DFT results

VTi2O4 [P1, no. 1] by r²SCAN+U -> volume 10.7 Å³/atom
ScLa2N3 [Pmmn, no. 59] by DFT-r2SCAN -> volume 16.3 Å³/atom
Pt5Fe4 [I4/mmm, no. 139] by DFT-r2SCAN -> volume 14.2 Å³/atom
Ti5As2 [P21/m] by r²SCAN+rVV10 -> volume 16.0 Å³/atom
NiPdF4 [P21/c] by DFT-r2SCAN -> volume 12.4 Å³/atom
Nb3N [Cmcm, no. 63] by DFT-r2SCAN -> volume 15.2 Å³/atom
TiSc4N4 [I4/m, no. 87] by DFT-r2SCAN -> volume 12.3 Å³/atom
WZn3O5 [P1, no. 1] by DFT-r2SCAN -> volume 11.9 Å³/atom
TiHfSbSe6 [P312, no. 149] by r²SCAN+rVV10 -> volume 24.7 Å³/atom
MgB2O4 [C2/c] by DFT-r2SCAN -> volume 9.1 Å³/atom
NbZrBaSe5 [P-1, no. 2] by DFT-r2SCAN -> volume 29.2 Å³/atom
Mg2CoSe3 [Pmmn] by r²SCAN+rVV10 -> volume 20.0 Å³/atom
ZnSc2CrO6 [C2/c] by r²SCAN+U -> volume 11.5 Å³/atom
YAu4P2F [Pm] by r²SCAN+rVV10 -> volume 18.0 Å³/atom
Al5CuFe4 [P4/m, no. 83] by DFT-r2SCAN -> volume 12.6 Å³/atom
NiTlO3 [Pnma, no. 62] by DFT-r2SCAN -> volume 10.6 Å³/atom; vs measured: NiTlO3 (P21/c): volume = 10.66 Å³/atom (diffraction)